Simulation summary

Hf3 Se5 Te3 Ti1 in P3m1, uniaxial [1-100] strain of +0.8% | r2SCAN+D3(BJ) | computed E_g: 0.00 eV
Sr2Ta2O7 in Cmc21 | LDA | computed E_g: 2.82 eV; vs measured: Sr2Ta2O7 (Cmcm): band gap 4.6 eV (powder)
chalcopyrite magnesium silicon arsenide, under biaxial strain of -3% in the (100) plane | HSE06 | computed E_g: 1.63 eV; vs measured: unstrained MgSiAs2 (I-42d): band gap 1.83 eV
Al2 Co1 Pt1 in R3 | GGA-PBEsol | computed E_g: 0.00 eV
PdCu in Pmmn | r²SCAN | computed E_g: 0.00 eV; vs measured: PdCu (Pm-3m): band gap 0 eV (metallic, no gap)
C24H12Cl4N4O2S8 in P-1, 1 GPa | vdW-DF | computed E_g: 0.00 eV
AlB2-type zirconium diboride in P6/mmm, uniaxial [1-100] strain of -1% | HSE06 | computed E_g: 0.00 eV
Ca3Cu2Hg2P4 in P-3m1 | HSE06 | computed E_g: 0.82 eV